NbTiSr$_{2}$O$_{6}$ in No. 123 was studied in PBEsol, where its volume equals 12.4 Å³/atom.

Sn2GeSi5 in Cmm2 was studied in r2SCAN, where its formation energy equals 0.11 eV/atom.

Within rSCAN, a two-dimensional structure of palladium dibromide (PdBr$_{2}$) is found to have a work function of 5.56 eV.

Within AM05, MnCrTe$_{2}$ in No. 164 is found to have a magnetic moment of 1.77 μB/atom.

SiGe in P63mc (started as P63mc) was studied in GFN1-xTB (tight binding), where its elastic constant C44 equals 29.13 GPa.

Experimentally, K2MnF6 (P63mc) has a = 5.7, c = 9.24 Å (powder, Debye-Scherrer X-ray diffraction). Within PBE+U, hexagonal potassium hexafluoromanganate is found to have a lattice constant a of 5.836 Å and a lattice constant c of 9.534 Å.

Within PBEsol, a two-dimensional structure of PtSSe (remark: doubtful) is found to have an ionization potential of 6.30 eV.

Within SevenNet-0 (machine-learned potential), GeAs2STe3 in Imm2 (remark: doubtful: it relaxed to a cell whose proportions differ from the given one's by over 8%; without LO-TO splitting) is found to have a highest zone-center phonon of 193 cm-1.